Calculated properties

formula; space group; system; theory; remark; ω_max(Γ) [cm-1]; experiment
MgHg2Se2Te; Imm2; -; r²SCAN; without LO-TO splitting; 278; -
WC-type NNb; -; +3% shear strain between [11-20] and [1-100]; GGA-PBEsol; without LO-TO splitting; 546; -
ScTiInAl; I4/mmm; on the lattice of ZrScInAl; HSE; without LO-TO splitting; 283; -
CaMn₂P₂; P3̄m1; -1.5% uniaxial strain along [0001]; GGA-PBEsol; without LO-TO splitting; 407; -
Pb₂SnTe₄Zn; R3̄m; on the lattice of Pb2CdSnTe4; GGA-PBEsol; without LO-TO splitting; 125; -
HfPt₂SSe₅; P3m1; -; rVV10; without LO-TO splitting; 294; -
ZrIrAgIn; F-43m; on the lattice of ZrIrCuIn; HSE; without LO-TO splitting; 204; -
delafossite CuGaO₂; R3̄m; +0.8% uniaxial strain along [0001]; DFT-LDA; without LO-TO splitting; 720; unstrained CuGaO2 (rhombohedral delafossite, R-3m): highest zone-centre phonon = 729 cm⁻¹ (Raman spectroscopy)
Ga₂SSe; P3m1; +0.5% uniaxial strain along [1-100]; HSE06+D3(BJ); without LO-TO splitting; 352; unstrained GaSe0.5S0.5 (alloy, layered hexagonal, P63/mmc): highest zone-centre phonon = 340 cm⁻¹ (Raman spectroscopy)
SSc₂Se₂; R3̄m; -; DFT-LDA; without LO-TO splitting; 323; -
Ir₂RhV; P4/mmm; -1% biaxial strain in the (110) plane; GGA-PBEsol; without LO-TO splitting; 235; -
MgPbSe₂Te₂Zn₂; Cm; -; r²SCAN; without LO-TO splitting; 260; -
KRhSe₂; P3̄m1; on the lattice of KRhS2; MACE-MPA-0 (machine-learned potential); without LO-TO splitting; 238; -
MoPt; Pmma; -; HISS; without LO-TO splitting; 239; -
AlAu₂Zn; P6₃/mmc; -; GGA-PBEsol; without LO-TO splitting; 297; -
O₂Zn; Pa3̄; +3% biaxial strain in the (001) plane; r²SCAN; without LO-TO splitting; 866; -
SrCu2O2; I41/amd; -1% uniaxial strain along [001]; r²SCAN+D4; without LO-TO splitting; 623; -
PbSiSn₂; P6̄m2; -; DFT-LDA; without LO-TO splitting; 418; -
NaBaSrO6I; R3; -; MACE-MPA-0 (machine-learned potential); without LO-TO splitting; 631; -
VMo2AlC2; P63/mmc; -; GGA-PBEsol; without LO-TO splitting; 737; -
AlB2-type B₂Zr; P6/mmm; -2.4% uniaxial strain along [1-100]; GGA-PBEsol; without LO-TO splitting; 855; -
Ag₂CdSe₂Te₂Ti; Fmm2; -; r²SCAN; without LO-TO splitting; 315; -
Ag₃Bi₆Ni₂Pt; R3̄; -; GGA-PBEsol; without LO-TO splitting; 174; -
Mg₂S₅Se₃Zn₆; P3m1; -; GGA-PBEsol; without LO-TO splitting; 370; -
Ge₆SSe₃Te₂; Pmm2; -; GGA-PBEsol; without LO-TO splitting; 229; -
MgZnSSe; P-4m2; -; r²SCAN+D4; without LO-TO splitting; 389; -
As₂BaCrNi; I4̄m2; at 12 GPa; r²SCAN; without LO-TO splitting; 335; -
SnTaZr₂; Cmcm; -; GGA-PBEsol; without LO-TO splitting; 234; -
K3Sc2AlSb3H3; R3; -; r²SCAN; without LO-TO splitting; 1597; -
C₅CrSi₃Ti; P3m1; -1% biaxial strain in the (0001) plane; GGA-PBEsol; without LO-TO splitting; 827; -
SSeSnSr; Pmm2; -; GGA-PBEsol; without LO-TO splitting; 214; -
AsGa₅PSb₃; R3m; +1% uniaxial strain along [11-20]; PET-OMat-S (machine-learned potential); without LO-TO splitting; 327; -